DFT results

Compound & Space group & System & experimental value & Theory & Remark & Result \\
\hline
Lu2ZrInO & P4/mmm & using the Y2ZrInO cell parameters & - & r²SCAN & - & nearest-neighbor distance averaged over all atoms 2.503 Å; average distance from the Lu site to its 2 nearest neighbors 2.419 Å \\
WPdPt & Cmcm & - & - & PBEsol+DMFT & - & largest lasting magnetic moment of any d shell in the paramagnetic regime 0.023 μB; largest unscreened (instantaneous) d-shell local moment 0.801 μB; quasiparticle mass enhancement 1.013 \\
Zr2PdAu & P4/mmm & - & - & PBEsol+SOC & - & computed electronic band gap 0.00 eV \\
Sc4SnC2Sb & P-6m2 & - & - & BEEF-vdW & - & D(E) averaged from about 0.2 eV below to about 0.2 eV above E_F 0.380 states/eV per atom \\
Sc2NiP & Amm2 & - & - & GGA-PBEsol & - & formation energy from the elements -1.07 eV/atom \\
Hf3Si2 & P4/mbm & under biaxial strain of -1% in the (110) plane & - & LDA & - & D(E) averaged from about 0.2 eV below to about 0.2 eV above E_F 0.719 states/eV per atom \\
Y2In2AlN5 & R-3m & - & - & PET-OMat-S (machine-learned potential) & - & bulk elastic modulus 162 GPa \\
TiMoRh3Co3 & P-4m2 & - & - & GGA-PBEsol & - & volume 12.5 Å^3/atom \\
Zr2RuZn & P4/mmm & - & - & PET-MAD-S 1.6 (machine-learned potential) & - & elastic tensor component C44 31.25 GPa; polycrystalline Poisson's ratio ν (Hill average) 0.382; longitudinal acoustic velocity (polycrystalline average) 4.419 km s⁻¹; polycrystalline transverse sound velocity 1.934 km s⁻¹; θ_D from the mean sound velocity 248.5 K \\
AuIn3As2Te2 & P-4m2 & +6.75% shear strain between [110] and [001] & - & BEEF-vdW & - & lowest zone-centre optic mode frequency (negative when imaginary) 10.39 cm^-1 \\
In2BiSbS2 & Cm & - & - & SevenNet-0+D3(BJ) (machine-learned potential) & - & formation energy from the elements -0.38 eV/atom \\
SrNi2As2 & I4/mmm & under biaxial strain of +1.5% in the (100) plane & unstrained SrNi2As2 (I4/mmm): band gap 0 eV (a metal, no gap) & WC & - & computed electronic band gap 0.00 eV \\
AgZn2AlO4 & I-42m & - & - & r²SCAN & - & ρ_calc 5.629 g/cm^3; nearest-neighbor distance averaged over all atoms 1.892 Å; unit-cell parameter a 4.821 Å; c 8.368 Å; average distance from the Al site to its 4 nearest neighbors 1.766 Å \\
RbK2F3 & Immm & - & - & optB86b-vdW & - & computed electronic band gap 5.19 eV \\
Rb2CaZnF6 & Fm-3m & - & - & GGA-PBEsol & without LO-TO splitting & maximum zone-center phonon frequency (no LO-TO splitting) 487 cm^-1 \\
HgZn3STe3 & R3m & - & - & GGA-PBEsol & without LO-TO splitting & maximum zone-center phonon frequency (no LO-TO splitting) 302 cm^-1 \\